{"compound": "ε-TeI₄", "system": "at the r2SCAN+rVV10 geometry", "method": "G₀W₀@HSE06", "computed least direct gap [eV]": 2.83}
{"compound": "β-SrCN₂", "method": "SCAN", "volume [Å³ per atom]": 16.9, "measured": "volume 17.12 Å³/atom (293 K, diffraction)"}
{"compound": "half-Heusler LaPdBi", "method": "PBE+D3", "lattice constant a [Å]": 6.862, "measured": "a = 6.82 Å"}
{"compound": "chromite (FeCr₂O₄)", "method": "LAK", "lattice constant a [Å]": 8.449, "measured": "a = 8.35 Å (chromite, spinel)"}
{"compound": "TiMn2", "space_group": "P63/mmc", "method": "LDA", "energy of formation [eV per atom]": -0.27, "measured": "formation enthalpy -86.75 kJ/mol (298 K, drop calorimetry)"}
{"compound": "pyrite-type NiS2", "space_group": "Pa-3", "method": "r²SCAN+D4", "spin moment of Ni [μB]": 1.29, "measured": "ordered moment 1.17 μB (for Ni, 4.2 K, neutron powder diffraction)"}
{"compound": "rhombohedral Cl1 F6 Na3 Sn2", "space_group": "#167", "system": "r2SCAN-optimized structure", "method": "evGW0", "computed least direct gap [eV]": 6.29}
{"compound": "hexagonal C1 Re2", "space_group": "#194", "method": "BLYP", "bulk modulus [GPa]": 357, "measured": "bulk modulus 375 GPa (single crystal, single-crystal XRD under compression)"}
{"compound": "NaV2O4", "space_group": "C2/c", "method": "rev-vdW-DF2", "computed band gap [eV]": 0.00}
{"compound": "CsCl-type LaAg", "space_group": "Pm-3m", "method": "vdW-DF2", "lattice constant a [Å]": 3.942, "measured": "a = 3.792 Å (1.8 K, neutron diffraction)"}
{"compound": "rock-salt YSb", "space_group": "#225", "method": "rVV10", "energy of formation [eV per atom]": -1.13, "measured": "formation enthalpy -50 kcal/mol (NaCl type)"}
{"compound": "scheelite SrWO4", "space_group": "I41/a", "method": "PBE", "energy of formation [eV per atom]": -2.68, "measured": "formation enthalpy -1656 kJ/mol (tetragonal)"}
{"compound": "rock-salt PbSe", "space_group": "Fm-3m", "system": "on the r2SCAN+rVV10 structure", "method": "r²SCAN+rVV10 with independent particles and HSE06's gap, where absorption reaches 1 per μm", "computed optical gap [eV]": 0.94, "measured": "band gap 0.27 eV (cubic, 300 K)"}
{"compound": "CoPS3", "space_group": "C2/m", "method": "BEEF-vdW", "longitudinal speed of sound [km/s]": 4.03, "transverse speed of sound [km/s]": 2.28, "Debye temperature [K]": 192}
{"compound": "NaCl-type SrS", "method": "PBE0", "remark": "without LO-TO splitting", "top optical phonon [cm⁻¹]": 181, "measured": "zone-centre TO phonon 194 cm⁻¹ (NaCl type)"}
{"compound": "colquiriite-type LiSrAlF₆", "method": "HSE06", "bulk modulus [GPa]": 63}
{"compound": "double perovskite Ca₂InNbO₆", "system": "at the r2SCAN+D4 geometry", "method": "r²SCAN", "electronic permittivity": 4.38}
{"compound": "monoclinic Mn1 P1 S3", "space_group": "#12", "method": "BEEF-vdW", "computed least direct gap [eV]": 1.63, "measured": "band gap 3.0 eV"}
{"compound": "uraninite (UO₂)", "method": "r²SCAN, corrected for spin-orbit coupling", "energy of formation [eV per atom]": -3.68, "measured": "formation enthalpy -1084 kJ/mol, or -3.745 eV/atom (CaF2 type, 298 K)"}
{"compound": "Ca₃Fe₂Si₃O₁₂ garnet", "method": "vdW-DF2", "computed band gap [eV]": 0.77}
{"compound": "cubic Laves phase HoPt₂", "method": "B3LYP", "lattice constant a [Å]": 7.717, "measured": "a = 7.586 Å (diffraction)"}
{"compound": "trigonal Br2 Ti1", "space_group": "#164", "method": "revTPSS", "remark": "it relaxed far from the starting structure", "computed least direct gap [eV]": 0.68}
{"compound": "LiNiPO4", "space_group": "Pnma", "method": "revPBE+D3", "remark": "D3 may have made this false; the highest of several in any direction", "LO phonon at Γ [cm⁻¹]": 1126}
{"compound": "rock-salt AgF", "space_group": "#225", "method": "r²SCAN+D4", "remark": "without LO-TO splitting", "top optical phonon [cm⁻¹]": 200, "measured": "zone-centre TO phonon 176 cm⁻¹ (low temperature)"}